DFT results

ZnFeIr<sub>2</sub> in Fm-3m by HSE06 => net magnetic moment 1.07 μB per atom
CaIn<sub>2</sub>CdCl<sub>6</sub> in R3 by HSE06 (remark: doubtful: two programs disagree under PBEsol) => calculated band gap 4.40 eV
SrNb<sub>2</sub>O<sub>6</sub> in P-31m, -2.4% biaxial strain in the (0001) plane by r2SCAN (remark: doubtful: two programs disagree under PBEsol) => energy relative to the unstrained cell 17.03 meV/atom
MgMnMo2O8 in P2, -0.5% biaxial strain in the (010) plane by PBEsol => net magnetic moment 0.42 μB per atom
Rh<sub>2</sub>Pt<sub>4</sub>In<sub>7</sub>Sn in Pm, +0.8% uniaxial strain along [100] by PBEsol => volume 20.5 Å³ per atom
YC in Cmcm by HISS => calculated band gap 0.00 eV
ordered Ir<sub>2</sub>Te<sub>1.25</sub>S<sub>1.75</sub> in P1 by M11-L => median energy of the optical transitions 3.695 eV
TiMoS<sub>2</sub>Te<sub>2</sub> in P-6m2, on the lattice of ZrMoS2Te2 by r2SCAN+rVV10 => density of states within about 0.2 eV of the Fermi level 0.591 states/eV per atom, spin polarisation near the Fermi level 36.64 %, largest spin moment on one atom 0.139 μB
cubic NaTaO<sub>3</sub> by r2SCAN => volume 12.3 Å³ per atom [measured: volume = 12.15 Å³/atom (diffraction)]
RuPt<sub>6</sub>Ag<sub>3</sub> in P3m1 by PBEsol => volume 15.3 Å³ per atom
FeMn<sub>2</sub>S<sub>4</sub> in C2/m by PBEsol => longitudinal speed of sound in a polycrystal 7.040 km/s, transverse speed of sound in a polycrystal 4.272 km/s, elastic Debye temperature 602.5 K
MgZrGa<sub>6</sub> in Cm by PBEsol => formation energy -0.29 eV per atom
TiVCr2N4 in Pm by PBEsol (remark: doubtful: it relaxed to a cell whose proportions differ from the given one's by over 8%) => density of states within about 0.4 eV of the Fermi level 0.562 states/eV per atom, spin polarisation near the Fermi level 17.93 %, largest spin moment on one atom 2.304 μB, energy relative to the Pmmm order 5.638 meV/atom
Li<sub>2</sub>MgSiS<sub>4</sub> in I-4, +2% biaxial strain in the (001) plane, other dimensions held by r2SCAN (remark: doubtful: two programs disagree under PBEsol) => energy relative to the unstrained cell 4.351 meV/atom
MnNiZn<sub>6</sub> in I4/mmm, at 12 GPa by PBEsol+DMFT => largest lasting moment of a d shell in the paramagnet 1.122 μB, largest instantaneous moment of a d shell 2.244 μB, mass enhancement of the quasiparticles 1.829
antiperovskite Sc3InN in Pm-3m, +1% uniaxial strain along [001] by mBEEF => reflectance at 589 nm 45.76 %, refractive index at 589 nm 3.733, extinction coefficient at 589 nm 2.264, refractive index at 193 nm 1.126, extinction coefficient at 193 nm 2.043